DFT results

crystal; symmetry; system; functional; remark; E_vac − E_VBM [eV]; expt.
Al2O3 (010); Pnnm, orthorhombic; film thickness 9.7 Å; PBE+D3(BJ); -; 7.38; -
Sc2InN3 (10-10); P-3m1, trigonal; film thickness 11.2 Å; GGA-PBE; -; 3.72; -
Ga2Al2As3Sb (11-20); R3m, rhombohedral; film thickness 4.1 Å; GGA-PBEsol; -; 5.31; -
beta-cristobalite SiO2 (110); I-42d, tetragonal; film thickness 8.8 Å; HSEsol; -; 9.44; SiO2 (amorphous): ionisation energy = 9.4 eV
GeSiN2O; Cm; (010) surface, 7.5 Å film; r²SCAN; -; 6.73; -
MoWS4; -; sheet; LDA; -; 6.04; -
rutile SnO2 (100); P4_2/mnm, tetragonal; film thickness 12.1 Å; RPBE+D3; -; 7.87; SnO2 (rutile, P42/mnm): ionisation energy = 8.5 eV
SnSb2Te4; -; two-dimensional crystal; vdW-DF; -; 4.99; -
CdZnSe2 (11-20); R3m, rhombohedral; film thickness 6.2 Å; WC; -; 5.69; -
KSnAs; -; film, in (10-10) orientation,, ≈7 Å thick, As → P substitution at the outermost As sites; r²SCAN; -; 3.13; -
δ-GaSe; P63mc; sheet, 2 layers; HSE06@PBE; -; 5.88; GaSe (P-6m2): ionisation energy = 5.4 eV (ultraviolet photoemission in ultrahigh vacuum)
Bi2Se3; -; two-dimensional crystal; PBEsol+D3(BJ); -; 6.02; -
wurtzite BP (10-10); -; film thickness 8.3 Å; GGA-PBEsol; -; 5.12; -
CrOCl; -; substitutional Se impurity at the Cl site (Se_Cl) in a sheet, 12.5% Se doping; LDA; doubtful; 5.54; -
Bi3SbTe6; -; neutral Sb antisite on the Bi site (Sb_Bi) (site 3 of 3) in a sheet, 20 atoms per supercell; GGA-PBEsol; doubtful; 5.28; -
PbCdSeTe; R3m; (11-20) surface, 4.4 Å film; HSE; -; 5.70; -
In3AsSb2 (100); I-4m2, tetragonal; film thickness 4.5 Å; HSE06+D3(BJ); -; 5.19; -
Hf3TiS8; P2/m; sheet, 1 layer; rev-vdW-DF2; -; 6.41; -
Li2HOI (001); Pnma, orthorhombic; film thickness 6.5 Å; GGA-PBEsol; -; 6.01; -
SnGeS2; P2_1/m, monoclinic; two-dimensional crystal, 1 ML; HSE06@PBE; -; 5.07; -
Mg3SSe2 (11-20); P3m1, trigonal; film thickness 8.3 Å; LDA; -; 6.37; -
La2ScAlO6 (11-20); R-3, rhombohedral; film thickness 11.2 Å; GGA-PBE; -; 5.87; -
orthorhombic SrCuO2 (001); -; film thickness 4.0 Å; GGA-PBE; -; 4.22; -
zinc-blende AlP (110); -; film thickness 3.9 Å; r²SCAN; -; 6.28; -